- Pb2SSe [R-3m]: PBE volume 28.4 Å³/atom
- CoCu [P-6m2, hexagonal]: MEAM (force field) volume 11.6 Å³/atom
- Sb4SeSTe4 [Pm, monoclinic]: optB88-vdW volume 32.6 Å³/atom
- Ge3CSi16 [P1]: PBE volume 19.7 Å³/atom
- La2ScInO6 [P21/c]: MACE-MPA-0 (machine-learned potential) volume 14.0 Å³/atom
- L11 PtCu: MEAM (force field) volume 13.8 Å³/atom
- SrZn2Sb2 [P-3m1, trigonal]: PBE volume 27.9 Å³/atom; vs lab value: volume = 27.06 Å³/atom (diffraction)
- CaMgF4 [P4/mmm, tetragonal]: vdW-DF-cx volume 12.0 Å³/atom
- RbNaTe [F-43m, cubic]: PBEsol volume 41.7 Å³/atom
- cadmium monoantimonide (CdSb) [Pbca, orthorhombic]: r2SCAN volume 29.4 Å³/atom; vs lab value: volume = 28.46 Å³/atom (diffraction)
- ordered Sc0.6Ga0.4N [I4/mmm, tetragonal]: PBEsol volume 10.6 Å³/atom
- tellurium (Te) [C2, monoclinic]: PET-OMAD-S (machine-learned potential) volume 31.8 Å³/atom; vs lab value: Te (P3121): volume = 33.94 Å³/atom (diffraction)
- Ga4SbAs3 [P-43m]: PBEsol volume 24.1 Å³/atom
- TiSn2S4Se2 [Cm, monoclinic]: MACE-MPA-0+D3(BJ) (machine-learned potential) volume 21.8 Å³/atom
- germanium (Ge): MACE-MPA-0 (machine-learned potential) volume 23.4 Å³/atom; vs lab value: volume = 22.63 Å³/atom (diffraction)
- ordered GaS0.5Se0.5 [P-6m2, hexagonal]: PBE+D3(BJ) volume 23.1 Å³/atom